DFT results

According to r2SCAN, ReNb [Cmme] has a density of states within about 0.2 eV of the Fermi energy of 0.756 states/eV per atom, a Fermi-surface average of v$_{F}$ of 5.283 10⁵ m/s, a free-carrier plasma energy averaged over all directions of 6.705 eV and a ⟨ρλ⟩ (orientational average) of 7.198 10⁻¹⁶ Ω m².

At the WC level, bcc molybdenum (at 10 GPa) shows a density of states within about 0.2 eV of the Fermi energy of 0.614 states/eV per atom, a Fermi-surface average of v$_{F}$ of 8.232 10⁵ m/s, a free-carrier plasma energy averaged over all directions of 9.230 eV and a ⟨ρλ⟩ (orientational average) of 5.560 10⁻¹⁶ Ω m². When Mo (Im-3m) is measured, the product of resistivity and mean free path is 6.2 10⁻¹⁶ Ω m² (film, 295 K, by Fuchs' model, Fuchs-Sondheimer fit of resistivity against thickness). When Mo (Im-3m) at ambient pressure is measured, the plasma energy is 7.2 eV (295 K, Drude fit).

According to PBEsol, WHfN [P3m1] (on the lattice of HfWC) has a density of states within about 0.2 eV of the Fermi energy of 0.368 states/eV per atom, a Fermi-surface average of v$_{F}$ of 5.901 10⁵ m/s, a free-carrier plasma energy averaged over all directions of 5.197 eV, an unscreened plasma energy in the basal plane of 4.903 eV, a bare c-axis plasma frequency ω$_{p}$,c of 5.740 eV and a ⟨ρλ⟩ (orientational average) of 11.74 10⁻¹⁶ Ω m².

According to r2SCAN, MoVN$_{2}$ [P$\bar{6}$m2] has a density of states within about 0.2 eV of the Fermi energy of 0.533 states/eV per atom.